Simulation summary

CoNiSi2 (space group P2_1, no. 4), (001)-oriented surface, 13.4-Å-thick slab by GGA-PBE => work function Φ 4.7 eV
chromium disilicide (space group I4/mmm, no. 139), (110)-oriented surface, 10.9-Å-thick slab by r²SCAN (remark: doubtful) => work function Φ 4.2 eV; vs experiment: CrSi2 (P6222): work function 3.9 eV (approximate mid-value of reported values)
delafossite PdCoO2 (space group R-3m, no. 166), (11-20)-oriented surface, 7.2-Å-thick slab by GGA-PBEsol => work function Φ 4.6 eV; vs experiment: PdCoO2 (R-3m): work function 7.8 eV (single crystal, (0001) face, scanning tunnelling microscopy)
CoNiCu (space group I4mm, no. 107), (110)-oriented surface, 5.3-Å-thick slab by GGA-PBEsol => work function Φ 4.6 eV
nickel monosilicide, slab cut parallel to the (001) plane, slab thickness of about 8 Å by GGA-PBE => work function Φ 4.5 eV
Ru2N (space group R-3m), (11-20) surface, 4.1 Å film by r²SCAN => work function Φ 5.2 eV
PdAu (space group Pm-3m), (110) surface, 6.8 Å film by LDA => work function Φ 5.6 eV
TaNb3N4 (space group Imm2, no. 44), (100)-oriented surface, 5.9-Å-thick slab by r²SCAN => work function Φ 3.9 eV
beta-cobalt, (111)-oriented surface, 10.0-Å-thick slab by GGA-PBEsol => work function Φ 5.2 eV; vs experiment: Co (fcc, Fm-3m): work function 5 eV
NiCuSb2 (space group P-3m1, no. 164), (11-20)-oriented surface, 6.1-Å-thick slab by r²SCAN => work function Φ 4.7 eV
VCoNiSi3 (space group R3m, no. 160), (11-20)-oriented surface, 7.6-Å-thick slab by GGA-PBE => work function Φ 4.6 eV
PtTe (space group R-3m), sheet, 4 layers by rev-vdW-DF2 => work function Φ 4.8 eV
CaCdZn (space group Ima2, no. 46), (010)-oriented surface, 16.0-Å-thick slab by GGA-PBE => work function Φ 2.9 eV
SnGe (space group P-6m2), (0001) surface, 21.6 Å film, hydrogen-capped by GGA-PBE => work function Φ 4.6 eV
Ni2SeTe (space group P4mm, no. 99), atomically thin sheet, layer count 1 by LDA (remark: doubtful) => work function Φ 5.2 eV
Zr2NbN3 (space group Immm, no. 71), (010)-oriented surface, 9.1-Å-thick slab by GGA-PBEsol => work function Φ 2.7 eV
Sn5Sb (space group Cm, no. 8), (010)-oriented surface, 9.1-Å-thick slab by GGA-PBE => work function Φ 4.1 eV
CoSO (space group P3m1), sheet, 1 layer by LDA (remark: doubtful) => work function Φ 5.3 eV
PdNi (space group Pmmn, no. 59), (100)-oriented surface, 6.7-Å-thick slab by vdW-DF-cx => work function Φ 4.3 eV
titanium monosilicide (space group Cmmm, no. 65), (010)-oriented surface, 6.2-Å-thick slab by GGA-PBEsol => work function Φ 3.7 eV
sudburyite (palladium antimonide) (space group P6_3/mmc, no. 194), (10-10)-oriented surface, 10.5-Å-thick slab by revPBE => work function Φ 4.4 eV
rhodium, slab cut parallel to the (11-20) plane, t ≈ 8 Å, outermost Rh atoms replaced with Pd by GGA-PBE => work function Φ 4.8 eV
In2CN (space group R-3m, no. 166), (11-20)-oriented surface, 10.0-Å-thick slab by r²SCAN => work function Φ 4.8 eV
WTiO4 (space group Cmmm, no. 65), (010)-oriented surface, 13.9-Å-thick slab by LDA => work function Φ 5.2 eV